Computed values

AlGa₃O₆ (space group Cm), +2% biaxial strain in the (010) plane by DFT-PBEsol => energy relative to the unstrained cell 8.578 meV/atom, mean in-plane stress, positive in tension 7.257 GPa
beta-O₂Pt, -1.2% biaxial strain in the (001) plane by DFT-PBE => lowest optical phonon at the zone centre (negative if imaginary) 173.0 cm⁻¹
AlTlS2 (space group P63/mmc), on the lattice of ScTlS2 by B3LYP => calculated smallest direct gap 2.691 eV
W, +2% biaxial strain in the (001) plane by DFT-PBEsol => density of states within about 0.2 eV of the Fermi level 0.465 states/eV per atom, mean Fermi velocity 7.958 10⁵ m/s, mean in-plane stress, positive in tension 10.72 GPa
SiGe5N8 (space group Pm) by HSEsol => calculated band gap 3.68 eV
NbWCN (space group P3m1), -1.2% biaxial strain in the (0001) plane by DFT-PBE => lattice constant a 2.927 Å, lattice constant c 17.32 Å, density 11.73 g/cm³, mean distance to the nearest neighbour 2.183 Å, shortest distance from N to its first shell of neighbours 2.150 Å, longest distance from N to its first shell of neighbours 2.320 Å
CdSb-type SbZn, -2% uniaxial strain along [100] by DFT-HSE06 => calculated band gap 0.62 eV [expt.: unstrained SbZn (orthorhombic, Pbca): band gap 0.56 eV (0 K)]
rhombohedral Al4C3 (space group R-3m), -1.2% uniaxial strain along [1-100] by DFT-PBE (remark: doubtful) => electron effective mass 0.35 m_e
AlAs₃Ga₄Sb₂ (space group Cm), +1.6% biaxial strain in the (001) plane by DFT-PBE => volume 26.6 Å³/atom
Na₆SSi (space group P6̄m2) by PET-OMat-S (machine-learned potential) (remark: without LO-TO splitting) => highest zone-center phonon 235 cm-1
FeMnPt₆ (space group P4/mmm), +1.5% biaxial strain in the (100) plane by DFT-PBEsol => lattice constant c 7.860 Å, density 18.17 g/cm³, mean distance to the nearest neighbour 2.720 Å, shortest distance from Mn to its first shell of neighbours 2.730 Å, longest distance from Mn to its first shell of neighbours 2.789 Å
SnSSe (space group P2/m) by vdW-DF-cx => volume 24.2 Å³/atom
antiperovskite Ca₃OSn, +1.5% uniaxial strain along [001] by DFT-PBE => lowest optical phonon at the zone centre (negative if imaginary) 98.66 cm⁻¹
Ge₃Si₅ (space group Cm), +1.5% uniaxial strain along [100] by DFT (LDA) (remark: doubtful: the gap is so narrow that the bands may be inverted) => hole mass (harmonic mean over directions) 0.144 m_e
hexagonal MnNiGe (space group P63/mmc), -1% biaxial strain in the (0001) plane by DFT-PBE => strain normal to the (0001) plane 0.518 %
HfTi2V2N5 (space group R-3m), +0.8% uniaxial strain along [0001] by GFN1-xTB (tight binding) (remark: doubtful: it relaxed to a cell whose proportions differ from the given one's by over 8%) => volume 8.7 Å³/atom
Ni₃Pb₂PtSi₂ (space group Pm) by DFT-PBE => mean distance from the Pb site to its 8 nearest neighbours 2.940 Å
Sc4InN5 (space group C2/m) by DFT-PBEsol => mean distance from the In site to its 6 nearest neighbours 2.312 Å
SSe₃W₂, isolated sheet by DFT-r2SCAN (remark: doubtful) => ionization potential 5.60 eV
N₂TiZr (space group P4/mmm), +3% uniaxial strain along [001] by DFT-PBE => lowest optical phonon at the zone centre (negative if imaginary) 211.5 cm⁻¹
Al₂Ga₂InSb₅ (space group Imm2), +2% biaxial strain in the (100) plane by PBE+D3(BJ) => energy relative to the unstrained cell 7.778 meV/atom, mean in-plane stress, positive in tension 1.990 GPa
LiAg3O2 (space group R-3m), at 7.5 GPa by SevenNet-0 (machine-learned potential) => volume 15.3 Å³/atom [expt.: LiAg3O2 (Ibam) at ambient pressure: volume 14.10 Å³/atom (diffraction)]
CdH₂O₂ (space group P3̄m1), -1% uniaxial strain along [0001] by r²SCAN+D3(BJ)-ATM => energy relative to the unstrained cell 0.156 meV/atom, uniaxial stress, positive in tension -0.521 GPa
NbO₈Si₂Zr (space group I4̄) by MACE-MPA-0 (machine-learned potential) => volume 10.0 Å³/atom